Simulation summary

[r2SCAN meta-GGA] ZnGaAlSe4 in I-4: bulk modulus B = 45 GPa
[r2SCAN meta-GGA] Ga2SbP in No. 115: bulk modulus B = 67 GPa
[GGA-PBEsol] Zr8C3N4 in No. 12: bulk modulus B = 232 GPa
[r2SCAN meta-GGA] CsCl-type TiFe: bulk modulus B = 207 GPa
[r2SCAN meta-GGA] RaSrV4N8 in No. 162: bulk modulus B = 93 GPa
[r2SCAN meta-GGA] BaS3 in P-421m: bulk modulus B = 38 GPa
[r²SCAN+rVV10] MgHgSn2P4 in No. 82: bulk modulus B = 67 GPa
[r2SCAN meta-GGA] Si2Te in No. 59: bulk modulus B = 30 GPa
[DFT-LDA] Ta2Ge in Pnma: bulk modulus B = 222 GPa
[r2SCAN meta-GGA] Cu3InO6 in No. 12: bulk modulus B = 86 GPa
[r2SCAN meta-GGA] SrRuF6 in No. 2: bulk modulus B = 51 GPa
[r2SCAN meta-GGA] marcasite-type RuAs2 in Pnnm: bulk modulus B = 163 GPa
[r²SCAN+rVV10] Hg3Cd8RuSe12 in P1: bulk modulus B = 54 GPa
[r2SCAN meta-GGA] MnAs2O6 in No. 162: bulk modulus B = 155 GPa
[r²SCAN+D4] TaS5 in P21/m: bulk modulus B = 31 GPa
[r2SCAN meta-GGA] BaTe2O6 in No. 63: bulk modulus B = 87 GPa; vs measured: bulk modulus = 88 GPa (synchrotron X-ray diffraction in a diamond-anvil cell)
[r²SCAN+rVV10] Ba2PdH4 in Pnma: bulk modulus B = 43 GPa
[r²SCAN+rVV10] BaCuSe2 in No. 129: bulk modulus B = 53 GPa
[r²SCAN+rVV10] Sc3TlB in No. 221: bulk modulus B = 84 GPa
[r2SCAN meta-GGA] Ta3Nb in Fm-3m: bulk modulus B = 196 GPa
[r²SCAN+rVV10] Tb3Dy2Se6 in No. 12: bulk modulus B = 71 GPa
[r2SCAN meta-GGA] KPt3Si in No. 99: bulk modulus B = 129 GPa
[r²SCAN+rVV10] DyBiBr6 in C2: bulk modulus B = 12 GPa
[r2SCAN meta-GGA] Cd3SiO5 in P4/nmm: bulk modulus B = 140 GPa